Calculated properties

Task: estimate the DFT (PBEsol) result for Heusler Fe2MnSi (+1.2% uniaxial strain along [111]).
Answer: density of electronic states g(E) within roughly 0.2 eV on either side of the Fermi level 0.996 states/eV per atom, average v_F 1.324 10⁵ m/s, degree of spin polarisation around E_F 97.97 %, maximum atom-resolved spin moment 2.413 Bohr magnetons, elastic strain energy 2.059 meV/atom and applied uniaxial stress (σ > 0 for tension) 5.080 GPa

Task: estimate the DFT (PBE) result for rhombohedral cobalt monogermanide (CoGe) (R-3m, #166) (+1% biaxial strain in the (11-20) plane, other dimensions held).
Answer: magnetic moment 0.16 Bohr magnetons per atom

Q: What does AM05 give for WC-type tungsten mononitride (remark: without LO-TO splitting)?
A: The highest phonon wavenumber at q = 0 (without LO–TO splitting) is 491 cm^-1.

Task: estimate the DFT (r2SCAN) result for luzonite AlAs4Ga3 (P-43m, #215) (at 4 GPa).
Answer: atomic volume 21.7 Å3/atom

Q: What does HSE06@PBE give for ZrS3 (P21/m) (+1% biaxial strain in the (001) plane)?
A: The theoretical E_g (direct) is 2.233 eV.
In the lab, unstrained ZrS3 (ZrSe3 type, P21/m) shows a smallest direct gap of 2.57 eV (single crystal, E perpendicular to b, optical absorption).

Q: What does B3PW91 give for w-BN (P63mc) (-2.25% biaxial strain in the (0001) plane)?
A: The theoretical E_g (direct) is 10.02 eV.
As measured, BN (hexagonal (layered), P63/mmc) has a smallest direct gap of 6.42 eV (film, 300 K, photocurrent excitation spectroscopy).

Q: What does SCAN give for monoclinic BiGaMg10 (C2, #5) (remark: doubtful: it includes the strain energy of another functional's geometry)?
A: The ΔH_f is -0.06 eV/atom.

Task: estimate the DFT (r2SCAN) result for monoclinic Pb3S3SeZn (Pm, #6).
Answer: average electron effective mass 0.62 m0

Q: What does DFT (PBEsol) give for trigonal GeSi3 (P3m1, #156)?
A: The softest optical mode frequency at q = 0 (negative if unstable) is 82.85 cm^-1.

Task: estimate the DFT (r2SCAN) result for trigonal CGe7Pb2Si6 (P3m1, #156) (at 1.5 GPa).
Answer: atomic volume 21.6 Å3/atom

Q: What does DFT (PBEsol) give for Ba2GaFeO4F2 (I4/mmm)?
A: The density of electronic states g(E) within roughly 0.2 eV on either side of the Fermi level is 0.387 states/eV per atom, the degree of spin polarisation around E_F is -64.55 % and the maximum atom-resolved spin moment is 3.455 Bohr magnetons.

Task: estimate the SCAN result for trigonal B2InN2P (P3m1, #156).
Answer: average electron effective mass 0.23 m0

Q: What does PBE+D3(BJ) give for hexagonal PSe4V (P-6m2, #187)?
A: The ΔH_f is -0.22 eV/atom.

Q: What does DFT (r2SCAN) give for MoPO5 (P4/n) (remark: doubtful)?
A: The average electron effective mass is 1.49 m0.

Task: estimate the PW91 result for Cu3TeS3Cl (R3m) (-0.5% biaxial strain in the (11-20) plane).
Answer: average electron effective mass 0.36 m0

Task: estimate the Stillinger-Weber (force field) result for trigonal Cd2HgSe3 (P3m1, #156).
Answer: shear modulus (VRH average) 26.62 GPa, VRH-averaged elastic modulus E 68.38 GPa, C11 91.34 GPa, C12 35.09 GPa, C13 32.21 GPa and C33 94.26 GPa